VMnCo6 (space group Amm2) | DFT (PBEsol) | calculated E_gap: 0.00 eV
BiInO2, film with its surfaces parallel to the (10-10) planes, thickness ≈ 9 Å, indices referred to the ordered cell, As substituted for the outermost Bi | HISS+SOC | calculated E_gap: 0.00 eV
Zr3NbN4 (space group R-3m), (11-20) surface, 4.8 Å film | r²SCAN+rVV10 | calculated E_gap: 0.00 eV
layered LiMoO2 (space group R-3m), (10-10) surface, 8.0 Å film | DFT (r2SCAN) | calculated E_gap: 0.00 eV
(0 1 0)-oriented orthorhombic Cu7Ga2Zn2 surface (space group Imm2, orthorhombic), 16.2 Å thick | r²SCAN+rVV10 | calculated E_gap: 0.00 eV
tetragonal GeZr2 (space group I4/mcm, tetragonal) | MS-B86bl | calculated E_gap: 0.00 eV
(1 0 0)-oriented tetragonal LaMg2Zn4 surface (space group I4/mmm, tetragonal), 3.5 Å thick | optB88-vdW | calculated E_gap: 0.00 eV
Ni6Co8AlRu (space group I4/mmm) | DFT-LDA | calculated E_gap: 0.00 eV
BaMgO2 (space group Pnma), (001) surface, 12.0 Å film | WC | calculated E_gap: 2.87 eV
ScAu8Ag2 (space group C2/m), (100) surface, 7.1 Å film | hybrid DFT (HSE06) | calculated E_gap: 0.00 eV
NbMo, (110) film, about 9 Å thick, with Ta for the outermost Nb | hybrid DFT (HSE06) | calculated E_gap: 0.00 eV
scheelite-type ScVO4 (space group I41/a), (001) surface, 13.2 Å film | vdW-DF-cx | calculated E_gap: 2.49 eV [experimental value: bulk ScVO4 (I41/amd): optical gap = 3.49 eV (77 K, lowest band of the luminescence excitation spectrum)]